First-principles data

Formula & Symmetry & Case & experiment & Theory & Theoretical band gap [eV] \\
\hline
KTl3F4 & Pm & - & - & WC & 2.9 \\
InPS$_{3}$ & Cmc2$_{1}$, no. 36 & - & - & r2SCAN+D3(BJ) & 0.5 \\
Ta4Mo5 & P-3m1 & - & - & HISS & 0.0 \\
CaMg2N2O8 & P-3 & - & - & optPBE-vdW & 4.9 \\
LaHg$_{3}$Al & I4mm, no. 107 & - & - & PBEsol & 0.0 \\
PbSc$_{2}$RuO$_{6}$ & R3, no. 146 & +1% biaxial strain in the (0001) plane & - & HSE06 & 1.4 \\
1T-zirconium disulphide & P-3m1, no. 164 & - & band gap = 1.68 eV (1T octahedral layered) & HSE06+D3(BJ) & 1.7 \\
LISe (LiInSe$_{2}$) & I-42d, no. 122 & on the lattice of LiGaSe2 & unstrained LiInSe2 (orthorhombic, Pna21): band gap = 2.86 eV (direct) & evGW0@r2SCAN & 3.3 \\